{"formula": "MnCoNi2", "sg": "Pmmm", "case": "-4.5% uniaxial strain along [001]", "xc": "r2SCAN", "density of states within about 0.4 eV of the Fermi level [states/eV per atom]": 0.836, "largest spin moment on one atom [μB]": 3.623}
{"formula": "Cr3Hf2ZrN6", "sg": "Amm2", "case": "+1.5% shear strain between [010] and [100]", "xc": "PBEsol", "density of states within about 0.4 eV of the Fermi level [states/eV per atom]": 0.341, "spin polarisation near the Fermi level [%]": 6.15, "largest spin moment on one atom [μB]": 2.548, "energy relative to the unstrained cell [meV/atom]": 0.953, "shear stress [GPa]": 2.014}
{"formula": "Sb2GaAlN4", "sg": "P3m1", "xc": "PBE", "density of states within about 0.4 eV of the Fermi level [states/eV per atom]": 0.217}
{"formula": "ordered Sn0.5Si4.5C", "sg": "Cm", "case": "uniaxial strain ∥ [010]: -3%, transverse dimensions constant", "xc": "LDA", "density of states within about 0.4 eV of the Fermi level [states/eV per atom]": 0.156, "uniaxial stress, positive in tension [GPa]": -4.910}
{"formula": "MnPd2", "sg": "Pnma", "case": "+1% biaxial strain in the (001) plane", "xc": "PBEsol", "density of states within about 0.4 eV of the Fermi level [states/eV per atom]": 0.538, "largest spin moment on one atom [μB]": 3.763, "energy relative to the unstrained cell [meV/atom]": 2.559, "mean in-plane stress, positive in tension [GPa]": 2.883, "experimental value": "unstrained MnPd2 (orthorhombic, Pnma): ordered moment 4 μB (powder, for Mn, sample with 32 at% Mn, neutron diffraction)"}
{"formula": "TaNb2N3", "sg": "P2/m", "xc": "r²SCAN+rVV10", "density of states within about 0.4 eV of the Fermi level [states/eV per atom]": 0.426}
{"formula": "Hf7NbN8 (hafnium niobium nitride)", "sg": "C2/m", "xc": "rSCAN", "density of states within about 0.4 eV of the Fermi level [states/eV per atom]": 0.312}
{"formula": "Pt6Si5", "sg": "P21/m", "case": "-2% uniaxial strain along [010]", "xc": "LDA", "density of states within about 0.4 eV of the Fermi level [states/eV per atom]": 0.164}
{"formula": "intermetallic AgCu2In", "sg": "P3m1", "xc": "PBE", "remark": "doubtful", "density of states within about 0.4 eV of the Fermi level [states/eV per atom]": 0.255}
{"formula": "LiNiP", "sg": "Pnma", "xc": "r2SCAN", "density of states within about 0.4 eV of the Fermi level [states/eV per atom]": 0.420}
{"formula": "Ti3VO8 (titanium vanadium oxide)", "sg": "C2/m", "case": "+1.5% axial strain in the [010] direction", "xc": "PBEsol", "remark": "doubtful", "density of states within about 0.4 eV of the Fermi level [states/eV per atom]": 0.279, "spin polarisation near the Fermi level [%]": 89.60}
{"formula": "W3MoS4Te4", "sg": "Pm", "case": "+2% axial strain in the [010] direction", "xc": "r²SCAN+D3(BJ)", "density of states within about 0.4 eV of the Fermi level [states/eV per atom]": 0.268, "energy relative to the unstrained cell [meV/atom]": 3.718, "uniaxial stress, positive in tension [GPa]": 2.556}
{"formula": "MnS2 (manganese sulfide)", "sg": "Pa-3", "xc": "PBEsol", "density of states within about 0.4 eV of the Fermi level [states/eV per atom]": 0.657, "spin polarisation near the Fermi level [%]": -95.02, "largest spin moment on one atom [μB]": 1.032, "experimental value": "MnS2 (pyrite, Pa-3): ordered moment 5 μB (for Mn)"}
{"formula": "ZrWGe4 (zirconium tungsten germanide)", "sg": "P2", "case": "+1.5% biaxial strain in (001), no Poisson relaxation", "xc": "optB88-vdW", "density of states within about 0.4 eV of the Fermi level [states/eV per atom]": 0.374}
{"formula": "NbW2MoSe8", "sg": "P3m1", "xc": "r2SCAN", "density of states within about 0.4 eV of the Fermi level [states/eV per atom]": 0.205}
{"formula": "Co3CdN (cobalt cadmium nitride)", "sg": "Pm-3m", "case": "FM", "xc": "r2SCAN", "density of states within about 0.4 eV of the Fermi level [states/eV per atom]": 0.580, "spin polarisation near the Fermi level [%]": -57.14, "largest spin moment on one atom [μB]": 1.258}
{"formula": "Mn3AgN (manganese silver nitride)", "sg": "P-4m2", "xc": "r2SCAN", "density of states within about 0.4 eV of the Fermi level [states/eV per atom]": 0.471, "largest spin moment on one atom [μB]": 3.681, "experimental value": "Mn3AgN (Pm-3m): ordered moment 3.1 μB (for Mn)"}
{"formula": "Pt4B3 (platinum boride)", "sg": "C2/c", "xc": "LDA", "density of states within about 0.4 eV of the Fermi level [states/eV per atom]": 0.231}
{"formula": "NbZr2GeO8", "sg": "P-4m2", "xc": "PBE", "remark": "doubtful", "density of states within about 0.4 eV of the Fermi level [states/eV per atom]": 0.214}
{"formula": "intermetallic CaInCo2Al8", "sg": "Cmmm", "xc": "WC", "density of states within about 0.4 eV of the Fermi level [states/eV per atom]": 0.269}
{"formula": "C14 Laves phase TiFe2", "sg": "P6_3/mmc", "xc": "RPBE", "density of states within about 0.4 eV of the Fermi level [states/eV per atom]": 1.237, "spin polarisation near the Fermi level [%]": -11.49, "largest spin moment on one atom [μB]": 1.119, "experimental value": "ordered moment 1.4 μB (for Fe, the largest, on the 6h site, at 4 K)"}
{"formula": "intermetallic KCoNiIn9", "sg": "P-6m2", "xc": "PBE", "remark": "doubtful: the k-mesh, or the interpolation on it, may be too coarse", "density of states within about 0.4 eV of the Fermi level [states/eV per atom]": 0.323}
{"formula": "intermetallic BaPb3", "sg": "R-3m", "case": "+1% axial strain in the [0001] direction", "xc": "LDA", "density of states within about 0.4 eV of the Fermi level [states/eV per atom]": 0.477, "energy relative to the unstrained cell [meV/atom]": 0.610, "uniaxial stress, positive in tension [GPa]": 0.652}
{"formula": "HfZr2Ta3N6 (hafnium zirconium tantalum nitride)", "sg": "Pmm2", "case": "-1% biaxial strain parallel to (010)", "xc": "PBE", "density of states within about 0.4 eV of the Fermi level [states/eV per atom]": 0.367, "energy relative to the unstrained cell [meV/atom]": 4.973, "mean in-plane stress, positive in tension [GPa]": -7.083}